| crystal | symmetry | theory | theoretical energy band gap [eV] | lab value |
|---|---|---|---|---|
| AlGaMgS4 | P4_122 | HSEsol | 2.21 | - |
| Mg5Se4I2 | P-3m1 | HSE06 hybrid DFT | 2.75 | - |
| B3BiS6 | P6_3/m | HSE06+D3 | 2.47 | - |
| Ca2P2S6 | P21/c | HSE06 hybrid DFT | 4.22 | - |
| LiMg3S2Br3 | P3m1 | r2SCAN+rVV10 | 3.38 | - |
| BF4Li | C222_1 | TASK | 12.79 | - |
| CrB-type BNi | - | r2SCAN+rVV10 | 0.00 | band gap = 0 eV (metallic, no gap) |
| LiRbS2Zn | I-4m2 | HSE06 hybrid DFT | 3.79 | - |
| Cl5ISn3 | Amm2 | HSE06 hybrid DFT | 3.08 | - |
| LiLu2O6Sb | P2_1/c | HSE06 hybrid DFT | 5.84 | - |
| CuHgITe | Pmma | HSE06+D3 | 2.01 | - |
| ilmenite-type O3SnTi | R-3 | HSE06 hybrid DFT | 1.89 | band gap = 1.82 eV (powder, diffuse reflectance) |
| CsCuTe3Zr | P2_1/m | HSE06 hybrid DFT | 0.52 | - |
| RbTlSr2F6 | Fm-3m | r2SCAN0 | 7.77 | - |
| CuLiO4V | Imma | HSE06 hybrid DFT | 3.36 | optical gap = 2.15 eV (single crystal, along b, ellipsometry on cooling) |
| Fr2HfI6 | Fm-3m | HSE06 hybrid DFT | 3.06 | - |
| Ba2O7Pa2 | I4/mmm | r2SCAN meta-GGA | 3.58 | - |
| Ba4S5Zn | C2/m | HSE06 hybrid DFT | 2.95 | - |
| α-NaMnO2 | C2/m | HSE06 hybrid DFT | 3.81 | - |
| ZrICl | C2/m | an optimally tuned hybrid with spin-orbit coupling | 0.91 | - |
| In(OH)3·H2O | Pc | HSE06 hybrid DFT | 5.14 | - |
| Eu3H2O4 | R-3m | DFT (PBE) | 0.00 | - |
| Lu2CI | P63/mmc | r2SCAN meta-GGA | 0.00 | - |
| α-Mg3Bi2 | P-3m1 | HSE06 hybrid DFT | 0.20 | Mg3Bi2 (amorphous): band gap = 0.15 eV (film) |
| BaCdO8S2 | C2 | an optimally tuned hybrid with spin-orbit coupling | 8.63 | - |
| AgAsF6 | Fm-3m | HSE06 hybrid DFT | 4.07 | - |
| Sb2SeCl | R-3m | HSE06 hybrid DFT | 0.00 | - |
| B2CoNb2Rh | Pmc2_1 | r2SCAN meta-GGA | 0.00 | - |
| cubic perovskite CsF3Sr | - | HSE06 hybrid DFT | 8.31 | - |
| Ba2F2Te | I4/mmm | r2SCANh | 3.24 | - |
| Mg3O12Sc2Si3 | P2_1/c | DD-r2SCANH | 8.56 | - |
| Ag3Al3Mg8S14 | P2_1 | HSEsol | 3.73 | - |